First-principles data

- fluorite-type PtGa2: PET-OMat-S (machine-learned potential) bulk modulus 93 GPa
- orthorhombic RhIrO4 (Cmmm): GGA-PBEsol first-shell Rh bond distance (max.) 1.983 Å
- anatase TiO2 (I41/amd), +1.5% biaxial strain in the (001) plane, other dimensions held: GGA-PBEsol (remark: doubtful) strain energy 7.544 meV/atom
- Tl2SnCl6 (Fm-3m), -3.6% biaxial strain in the (001) plane: r²SCAN D_calc 5.070 g/cm³, mean NN distance 2.654 Å, min. Cl–1NN distance 2.423 Å, first-shell Cl bond distance (max.) 2.467 Å, lattice strain perpendicular to the (001) planes 3.663 %
- tetragonal Ag5FCl4 (I4/mmm): GFN1-xTB (tight binding) calculated energy band gap 1.50 eV
- monoclinic ZrTi6N7 (C2/m), -0.75% biaxial strain in the (001) plane: GGA-PBEsol first-shell Zr bond distance (max.) 2.207 Å, lattice strain perpendicular to the (001) planes 0.439 %
- Fe2CoCu (P4/mmm): GGA-PBEsol V/N 11.0 Å3/atom
- LiNbO3-type magnesium titanate: rigid-ion Morse (force field) V/N 10.3 Å3/atom [measured: MgTiO3 (R-3): volume 10.26 Å³/atom (diffraction)]
- monoclinic ordered Ga0.75Al0.25As (Cm), -1% biaxial strain in the (001) plane: HSE06@PBE calculated energy band gap 1.53 eV [measured: Ga0.75Al0.25As (alloy, F-43m): band gap 1.81 eV (film, 300 K, direct, reflectivity)]
- cubic AgSn (Pm-3m): GGA-PBEsol density of states within about 0.2 eV of the Fermi energy 0.356 states/eV per atom, total energy with respect to the P3m1 structure 3.07 meV/atom
- trigonal MgGeNP (P3m1), +1% uniaxial strain along [11-20]: optB88-vdW calculated energy band gap 1.27 eV
- tetragonal SbTe4 (P4/mcc): rev-vdW-DF2 calculated energy band gap 0.00 eV